{"formula": "ordered In0.5Ga0.5P", "sg": "Cm", "xc": "GW (G0W0 from r2SCAN)", "computed smallest valence-to-conduction band gap at the same k-point [eV]": 1.874, "measured": "In0.5Ga0.5P (alloy, F-43m): band gap 1.9 eV (295 K)"}
{"formula": "K2SBr6", "sg": "Fm-3m", "case": "on the lattice of K2SCl6", "xc": "LDA", "computed smallest valence-to-conduction band gap at the same k-point [eV]": 1.456}
{"formula": "ordered BiSeI0.5Br0.5", "sg": "Pm", "case": "+2.4% uniaxial strain along [001]", "xc": "HSE06+D3", "computed smallest valence-to-conduction band gap at the same k-point [eV]": 2.226, "energy difference ΔE with respect to the unstrained lattice [meV atom⁻¹]": 1.893, "uniaxial tensile stress (negative in compression) [GPa]": 0.685}
{"formula": "rhombohedral bismuth telluride", "case": "at 1.5 GPa", "xc": "M06-2X", "computed smallest valence-to-conduction band gap at the same k-point [eV]": 3.130, "measured": "Bi2Te3 (R-3m) at ambient pressure: smallest direct gap 0.18 eV"}
{"formula": "ordered CuIn0.5Ga0.5O2", "sg": "P2/m", "xc": "DD-r2SCANH", "computed smallest valence-to-conduction band gap at the same k-point [eV]": 2.409}
{"formula": "ZrSe2", "sg": "R-3m", "case": "at 3 GPa", "xc": "r2SCAN0", "computed smallest valence-to-conduction band gap at the same k-point [eV]": 2.536, "measured": "ZrSe2 (P-3m1) at ambient pressure: smallest direct gap 1.61 eV"}
{"formula": "intermetallic GaAl2Bi3", "sg": "Imm2", "case": "on the lattice of GaAl2Sb3", "xc": "GW (G0W0 from r2SCAN)", "computed smallest valence-to-conduction band gap at the same k-point [eV]": 0.469}
{"formula": "MgAgAs-type PtTiGe", "case": "+1.5% uniaxial strain along [110], other dimensions held", "xc": "WC", "computed smallest valence-to-conduction band gap at the same k-point [eV]": 1.709}
{"formula": "Cs2SeI4", "sg": "I4/mmm", "case": "-1.2% biaxial strain in the (001) plane", "xc": "PBEsol", "computed smallest valence-to-conduction band gap at the same k-point [eV]": 1.552}
{"formula": "sodium gallium sulfide (NaGaS2)", "sg": "I-42d", "case": "on the lattice of AgGaS2", "xc": "r2SCAN", "computed smallest valence-to-conduction band gap at the same k-point [eV]": 3.723}
{"formula": "hexagonal perovskite barium nickelate", "xc": "rev-vdW-DF2", "computed smallest valence-to-conduction band gap at the same k-point [eV]": 1.250}
{"formula": "PbGe2Br6", "sg": "C2/m", "xc": "LAK", "computed smallest valence-to-conduction band gap at the same k-point [eV]": 3.683}
{"formula": "Al2Zn3S5Se", "sg": "R3", "case": "-1.5% biaxial strain in the (0001) plane, other dimensions held", "xc": "HSE06", "computed smallest valence-to-conduction band gap at the same k-point [eV]": 3.626}
{"formula": "SiCl3", "sg": "R-3", "case": "at 2 GPa", "xc": "LDA", "computed smallest valence-to-conduction band gap at the same k-point [eV]": 4.681}
{"formula": "ordered In0.5Al0.5P", "sg": "P3m1", "case": "-2.25% uniaxial strain along [0001]", "xc": "MS2", "computed smallest valence-to-conduction band gap at the same k-point [eV]": 2.015, "measured": "In0.5Al0.5P (alloy, F-43m): smallest direct gap 2.69 eV (film, 5 K)"}
{"formula": "mercury magnesium telluride (Hg2MgTe3)", "sg": "Imm2", "xc": "B1WC", "computed smallest valence-to-conduction band gap at the same k-point [eV]": 0.912}
{"formula": "ordered Sr0.75Ca0.25Br2", "sg": "I4/mmm", "xc": "HSE06", "computed smallest valence-to-conduction band gap at the same k-point [eV]": 5.192}
{"formula": "ordered In0.5Al0.5P0.5As0.5", "sg": "R3m", "case": "at 1 GPa", "xc": "TPSSh", "computed smallest valence-to-conduction band gap at the same k-point [eV]": 2.043}
{"formula": "barium beryllium nitride (Ba2BeN2)", "sg": "I4/mmm", "case": "+1.5% uniaxial strain along [100]", "xc": "r2SCAN", "computed smallest valence-to-conduction band gap at the same k-point [eV]": 1.133}
{"formula": "ordered Cs0.5Rb0.5Te", "sg": "Pmc2_1", "case": "+2% biaxial strain in the (001) plane", "xc": "vdW-DF-cx", "computed smallest valence-to-conduction band gap at the same k-point [eV]": 1.147}
{"formula": "cadmium metaborate", "sg": "Cccm", "xc": "r2SCAN+D3(BJ)", "computed smallest valence-to-conduction band gap at the same k-point [eV]": 3.841}
{"formula": "zirconium tin carbide (ZrSn2C3)", "sg": "Imm2", "xc": "GW (G0W0 from r2SCAN)", "computed smallest valence-to-conduction band gap at the same k-point [eV]": 1.685}
{"formula": "ordered Ga0.25Al0.75As0.75Sb0.25", "sg": "P3m1", "case": "-1.2% biaxial strain in the (0001) plane", "xc": "B1WC", "computed smallest valence-to-conduction band gap at the same k-point [eV]": 1.043, "energy difference ΔE with respect to the unstrained lattice [meV atom⁻¹]": 3.694, "direction-averaged in-plane stress σip (positive for tension) [GPa]": -1.978}
{"formula": "rubidium potassium lanthanum bromide (RbK2LaBr6)", "sg": "R3", "xc": "PBEsol", "computed smallest valence-to-conduction band gap at the same k-point [eV]": 4.178}
{"formula": "cadmium germanium nitride", "sg": "I-42d", "case": "-0.8% biaxial strain in the (001) plane", "xc": "GLLB-SC", "computed smallest valence-to-conduction band gap at the same k-point [eV]": 1.750}
{"formula": "ordered In0.25Ga0.75As0.5Sb0.25P0.25", "sg": "Pm", "xc": "HSE06", "computed smallest valence-to-conduction band gap at the same k-point [eV]": 0.208}
{"formula": "InB4P4Sb", "sg": "I-4", "xc": "HSE06", "computed smallest valence-to-conduction band gap at the same k-point [eV]": 2.172}
{"formula": "Cd2HgS2Te", "sg": "I-4m2", "xc": "PBEsol", "remark": "doubtful: the gap is so narrow that the bands may be crossed or inverted", "computed smallest valence-to-conduction band gap at the same k-point [eV]": 0.098}
{"formula": "Cs2Mg2PBi", "sg": "P4mm", "xc": "r2SCAN", "computed smallest valence-to-conduction band gap at the same k-point [eV]": 1.240}
{"formula": "Al3As2Sb", "sg": "P3m1", "xc": "mTASK", "computed smallest valence-to-conduction band gap at the same k-point [eV]": 2.354}
{"formula": "KNaAg2C4N4", "sg": "P2/m", "xc": "HSE06", "computed smallest valence-to-conduction band gap at the same k-point [eV]": 4.656}
{"formula": "ordered CuGa0.5Al0.5O2", "sg": "P-3m1", "case": "at 4 GPa", "xc": "HSE06", "computed smallest valence-to-conduction band gap at the same k-point [eV]": 3.889}